DFT results

formula	symmetry	case	theory	remark	result	expt.
zinc-blende CdS	F-43m	-1.5% isotropic strain within the (111) plane	PBEsol	-	volume 24.4 Å3/atom	unstrained CdS (F-43m): volume 24.81 Å³/atom (diffraction)
A7 Sb	-	-	PBE+D3(BJ)	doubtful	average DOS within approximately ±0.2 eV of the Fermi level 0.091 states/eV per atom	-
trigonal PbAs2O6	P-31m	constrained to the PbSb2O6 lattice	r2SCAN	-	theoretical bandgap 1.06 eV	-
hexagonal H2CdO2	-	-	PBE+D3(BJ)	-	stiffness matrix element C33 56.28 GPa; stiffness matrix element C44 18.06 GPa; Poisson's ratio νH in the Hill approximation 0.292	-
D022 TiAl3	-	-0.75% isotropic strain within the (001) plane	EAM (force field)	doubtful: it relaxed to a cell whose proportions differ from the given one's by over 8%	volume 16.6 Å3/atom	-
zinc-blende AlAs	-	under 1.5 GPa pressure	PBEsol	-	volume 22.5 Å3/atom	AlAs (F-43m) at ambient pressure: volume 22.67 Å³/atom (diffraction)
tetragonal Pb2TeSe	P4/mmm	-	LDA	doubtful: the cell and its end members may not have kept one structure	alloy formation enthalpy from the Fm-3m parent compounds PbSe and PbTe 32.91 meV per atom	-
NbSiAs	P4/nmm	-	PBEsol	-	ΔHf -0.68 eV per atom	-
D022 VAl3	I4/mmm	+3% uniaxial strain along [110]	PBEsol	-	Fermi velocity averaged over the Fermi surface 2.065 10⁵ m/s; ΔE vs. the undeformed cell 11.11 meV per atom; σ_uniaxial (tensile > 0) 7.890 GPa	-
trigonal MoSi3C4	P3m1	-	PET-OMAD-S (machine-learned potential)	-	ΔHf 0.02 eV per atom	-
hexagonal LaS	P63/mmc	-	r2SCAN	doubtful	average DOS within approximately ±0.2 eV of the Fermi level 0.671 states/eV per atom	-
cubic Au	Fm-3m	-2% isotropic strain within the (001) plane	PW91	-	average DOS within approximately ±0.2 eV of the Fermi level 0.290 states/eV per atom; Fermi velocity averaged over the Fermi surface 13.37 10⁵ m/s; isotropically averaged Drude plasma energy 8.805 eV; in-plane Drude plasma frequency 8.803 eV; Drude plasma frequency for light polarized along c 8.809 eV; directionally averaged resistivity–mean free path product 8.608 10⁻¹⁶ Ω m²	unstrained Au (Fm-3m): plasma energy 8.7 eV, plasma energy 9.03 eV (by Drude fit to optical constants), plasma energy 8.6 eV (Drude model)
LaRu2Ge2	I4/mmm	-	PW91	-	volume 19.1 Å3/atom	-
cubic LiAu5	F-43m	-	PET-OMat-S (machine-learned potential)	-	ΔHf -0.17 eV per atom	-
hexagonal NiSb	-	under 15 GPa pressure	PBEsol	without LO-TO splitting	top zone-centre optical mode 326 1/cm	-
zinc-blende ZnSe	F-43m	at 2 GPa	PBEsol	-	isotropic shear modulus μ (Hill approximation) 28.61 GPa; Young's modulus E in the Hill approximation 76.13 GPa; stiffness matrix element C11 97.87 GPa; stiffness matrix element C12 63.25 GPa; stiffness matrix element C44 40.06 GPa	ZnSe (F-43m) at ambient pressure: shear modulus 29.1 GPa, Young's modulus 71 GPa (298 K, Irtran 4), C11 80.96 GPa (single crystal), C12 50.6 GPa (295 K, ultrasonic pulse echo), C44 40.6 GPa (298 K)